Computed values

Y2Re4SiGeC2 (Amm2) by SCAN => density of states N(E) averaged over approximately E_F ± 0.2 eV 0.471 states/eV per atom
Sb2RuFeO6 (R3) by r²SCAN => volume per atom 13.0 Å3/atom
Sr2HfSnO6 (I4/m) by LDA => volume per atom 13.0 Å3/atom
Cs6OCl4 (R-3c), +1% biaxial strain parallel to (0001) by HSE06 => theoretical bandgap 3.04 eV
Ta2O5 (Cmmm), +3% strain along [001], no Poisson relaxation by RPBE => ΔE vs. the undeformed cell 24.45 meV/atom, uniaxial stress (tension positive) 17.60 GPa
YCdInO4 (R3m) by LDA => theoretical lowest direct band-gap energy E_dir 1.080 eV
In2Ga2SSe3 (P3m1), +2% equibiaxial strain in (0001), other strain components zero by PET-MAD-S 1.6+D3(BJ) (machine-learned potential) => lowest q = 0 optical phonon frequency ν_opt (minus sign if imaginary) 18.84 1/cm
ScBiAlInO6 (R3) by PBE => formation energy -2.18 eV atom⁻¹
ordered Cd0.5Zn0.5O (P3m1), +1.5% biaxial strain parallel to (10-10) by r²SCAN => volume per atom 14.1 Å3/atom
GeO2 (Pa-3) by rigid-ion Morse (force field) => total energy with respect to the rutile-type structure 334.8 meV/atom
AlPb2NbO6 (Pmm2) by r²SCAN => D_calc 8.504 g/cc, average nearest-neighbor distance 2.032 Å, unit cell dimension a 3.933 Å, lattice parameter b 7.817 Å, lattice constant c 4.003 Å, Al-site bond length averaged over the 6 nearest neighbours 1.966 Å
ordered Cd0.25Zn0.75Se (P-43m), +1.6% equibiaxial strain in (001), other strain components zero by HSE06@PBE => theoretical lowest direct band-gap energy E_dir 1.861 eV; vs experiment: Cd0.25Zn0.75Se (alloy, F-43m): band gap = 2.46 eV (film, 15 K, photoluminescence)
WRh3 (P63/mmc), +2% equibiaxial strain in (0001), other strain components zero by PBE => average nearest-neighbor distance 2.718 Å, shortest W nearest-neighbour distance 2.718 Å, largest W–ligand distance in the first coordination shell 2.807 Å
CsAlBrF2 (Imm2) by PBE (remark: without LO-TO splitting) => highest-frequency Γ mode without LO–TO splitting 749 1/cm
PbSi3C3Sn (R3m) by rev-vdW-DF2 => formation energy -0.02 eV atom⁻¹
CdSnO3 (R32), at a pressure of 5 GPa by r²SCAN => theoretical lowest direct band-gap energy E_dir 1.372 eV; vs experiment: CdSnO3 (Pnma) at ambient pressure: band gap = 3.0 eV (powder)
Hf2Zr2SnS10 (P-3m1), +1.5% equibiaxial strain in (0001), other strain components zero by r2SCAN+rVV10 => direction-averaged hole mass m_h (harmonic mean) 0.722 m_e
MgCdZnS3 (P3m1) by SevenNet-l3i5 (machine-learned potential) => lowest q = 0 optical phonon frequency ν_opt (minus sign if imaginary) 43.93 1/cm
K3NiSi4 (Pmmn) by PBE => total magnetic moment per atom 0.00 μ_B/atom
ordered Ge0.75Sn0.25 (P21/m), +1.6% biaxial strain parallel to (001) by LDA => volume per atom 25.1 Å3/atom
ReTe2 (P-3m1) by LDA (remark: doubtful: it includes the strain energy of another functional's geometry) => formation energy 0.33 eV atom⁻¹
BaMoS3 (P63/mmc), +1.6% biaxial strain parallel to (11-20) by PBEsol => volume per atom 22.5 Å3/atom
MoSSe, sheet by PBEsol => direction-averaged hole mass m_h (harmonic mean) 0.621 m_e
La2Ag4MgCd (P4/mmm) by MACE-MPA-0 (machine-learned potential) => formation energy -0.29 eV atom⁻¹
InAlZnO4 (R3m) by PBE (remark: without LO-TO splitting) => highest-frequency Γ mode without LO–TO splitting 652 1/cm
NbWNiSi6 (I4mm) by PBE => formation energy -0.31 eV atom⁻¹
Fe3Ni3AlSb (Amm2), -1.5% biaxial strain parallel to (001) by PBEsol => density of states N(E) averaged over approximately E_F ± 0.2 eV 0.776 states/eV per atom, spin polarization ratio near the Fermi energy -26.23 %, max. atomic spin moment m_s 1.978 Bohr magnetons, ΔE vs. the undeformed cell 5.790 meV/atom, mean in-plane stress σ_∥ (positive = tensile) -5.206 GPa
PbZnS2 (R3m) by rev-vdW-DF2 => m_e* 0.48 m_e
RuPdZn2 (Pmm2) by PBE (remark: doubtful: it includes the strain energy of another functional's geometry) => formation energy -0.07 eV atom⁻¹
CaSrPb2O6 (P4/mmm) by MACE-MPA-0 (machine-learned potential) => formation energy -1.69 eV atom⁻¹
BaGa2Al2 (C2/m) by SevenNet-l3i5 (machine-learned potential) (remark: without LO-TO splitting) => highest-frequency Γ mode without LO–TO splitting 307 1/cm
IrAl2 (Fm-3m) by PET-OMat-S (machine-learned potential) => formation energy -0.71 eV atom⁻¹